DFT results

| Formula | Symmetry | Case | Functional | Remark | Result | expt. |
|---|---|---|---|---|---|---|
| β-Ge3N4 | - | +2% biaxial strain in the (0001) plane | PBEsol | - | softest optical mode frequency at q = 0 (negative if unstable) 105.6 1/cm; average high-frequency dielectric constant 5.350 | - |
| Rb2MnSe2 | Ibam | +1.2% biaxial strain in the (100) plane | PET-OMat-S (machine-learned potential) | - | strain energy 0.993 meV/atom; ⟨σ_∥⟩ (tension positive) 0.381 GPa | - |
| Co2Au3In3 | #156 | +3% uniaxial strain along [0001] | r2SCAN+rVV10 | - | DOS within ~0.2 eV of E_F 0.497 states/eV per atom; spin polarization around the Fermi energy -22.89 %; highest spin moment of any atom 2.044 Bohr magnetons | - |
| MgSnO2 | #74 | +1.5% uniaxial strain along [010], other dimensions held | HSE06@PBE | - | computed band gap 2.43 eV | - |
| TaS2 | - | sheet, -0.8% biaxial strain in its plane | PBEsol | - | softest optical mode frequency at q = 0 (negative if unstable) 229.4 1/cm | - |
| GeTiO4 | #113 | - | MACE-MPA-0 (machine-learned potential) | - | E_f -2.45 eV atom⁻¹ | - |
| Mn2TiSnO6 | #146 | - | LDA+U | - | directionally averaged hole effective mass (harmonic mean) 2.124 m0; highest spin moment of any atom 4.522 Bohr magnetons | - |
| Sr4ZrTi3O12 | #47 | at 6 GPa | PBE | - | electron effective mass m* 0.58 m0 | - |
| Sn5Ge7Si4 | #156 | +4.5% shear strain between [1-100] and [11-20] | GFN1-xTB (tight binding) | - | strain energy 3.418 meV/atom; shear stress 0.905 GPa | - |
| PdIrGeSi | Pm | - | SevenNet-0 (machine-learned potential) | - | E_f -0.55 eV atom⁻¹ | - |
| alpha-NaVO3 | C2/c | +0.5% biaxial strain in the (100) plane | SevenNet-0 (machine-learned potential) | - | cell volume per atom 15.1 Å^3/atom | unstrained NaVO3 (Cc): volume = 13.74 Å³/atom (diffraction) |
| Zn2SnGeO6 | C2/m | - | PBE | - | electron effective mass m* 0.22 m0 | - |
| RuIrCuAg | #99 | - | SevenNet-l3i5 (machine-learned potential) | - | bulk modulus B 193 GPa | - |
| LiNb2AgO6 | R32 | - | PBEsol | - | a 5.335 angstrom; lattice parameter c 13.79 angstrom; ρ 5.815 g/cm3; average nearest-neighbor distance 2.022 angstrom; minimum first-shell coordination distance d_min of Nb 1.980 angstrom; longest center-to-vertex distance in the Nb coordination polyhedron 1.995 angstrom | - |
| WReS4 | #160 | - | PBE+D3(BJ) | - | cell volume per atom 17.3 Å^3/atom | - |
| GeBi4Te7 | #164 | at 4 GPa | HSE06@PBE | doubtful: the step to a band edge, which was taken from another method's bands, may not hold here | computed band gap 0.54 eV | GeBi4Te7 (layered, alternating Bi2Te3 quintuple and GeBi2Te4 septuple layers, PbBi4Te7 type, P-3m1) at ambient pressure: band gap = 0.17 eV (single crystal, 23 K, ARPES) |